Task: estimate the WC result for Zr2TaCo3 [No. 8] (on the lattice of Ti2TaCo3).
Answer: near-Fermi-level density of states (DOS, window half-width ≈ 0.4 eV) 0.801 states/eV per atom

Q: What does SCAN give for L12 FeNi3 [Pm-3m]?
A: The magnetic moment per atom is 1.33 μB per atom.
When FeNi3 (Pm-3m) is measured, the saturation moment per atom is 1.183 μB (magnetic induction).

Task: estimate the PBEsol result for germania [No. 225].
Answer: density ρ 6.379 g/cc, mean NN distance 2.068 Å, unit-cell parameter a 4.776 Å and shortest interatomic distance involving Ge 2.068 Å
In experiments on GeO2 (amorphous), the density is 3600 kg/m³.

Task: estimate the MACE-MPA-0 (machine-learned potential) result for ordered CrP0.5As0.5 [No. 31].
Answer: lowest optical phonon frequency at Γ (imaginary shown as negative) 123.9 cm-1

Q: What does LDA (VWN) give for TiMo6Al [Pm-3] (+3% uniaxial strain along [111])?
A: The theoretical E_gap is 0.00 eV.

Q: What does HSEsol give for CuPbF6 [No. 2]?
A: The theoretical E_gap is 1.62 eV.

Q: What does GW (G₀W₀@PBE) give for 4H-silicon carbide [No. 186] (+2.4% uniaxial strain along [1-100])?
A: The theoretical E_gap is 2.90 eV.
In experiments on unstrained SiC (4H, P63mc), the band gap is 3.2 eV (300 K).

Q: What does rVV10 give for FeZnO2 [No. 99]?
A: The volume is 11.0 Å³ per atom.

Task: estimate the MACE-MPA-0 (machine-learned potential) result for YFeBC [P4mm].
Answer: volume 12.2 Å³ per atom

Q: What does PET-MAD-S 1.6 (machine-learned potential) give for barium monogermanide [No. 63] (+1% uniaxial strain along [100])?
A: The volume is 33.3 Å³ per atom.
In the lab, unstrained BaGe (Cmcm) shows a volume of 32.45 Å³/atom (diffraction).

Task: estimate the PBE0@PBE result for K3B2Nb3O12 [No. 157] (+0.8% biaxial strain in the (0001) plane).
Answer: theoretical E_gap 4.87 eV

Task: estimate the PBE+D3(BJ) result for indium monotelluride [No. 194].
Answer: unit-cell parameter a 4.310 Å, c 17.54 Å, density ρ 5.706 g/cc, mean NN distance 2.823 Å, smallest first-neighbour distance of tellurium 2.859 Å and longest Te bond length in the first coordination shell 2.859 Å
As measured, InTe (I4/mcm) has a density of 6.29 g/cm³ (298 K).

Q: What does PET-MAD-S 1.6 (machine-learned potential) give for TiWAl4 [No. 38]?
A: The heat of formation is -0.27 eV atom⁻¹.

Task: estimate the PBE result for ordered GaSb1.5P1.5As [No. 44] (on the lattice of Ga2Al3P3As2).
Answer: mean NN distance 2.441 Å and mean Sb-site bond distance (CN = 4) 2.683 Å

Task: estimate the AM05 result for SnGeO4 [Cmmm] (+0.5% uniaxial strain along [100]).
Answer: volume 11.2 Å³ per atom

Q: What does r²SCAN+rVV10 give for TaMoSe2Te2 [No. 156]?
A: The volume is 24.1 Å³ per atom.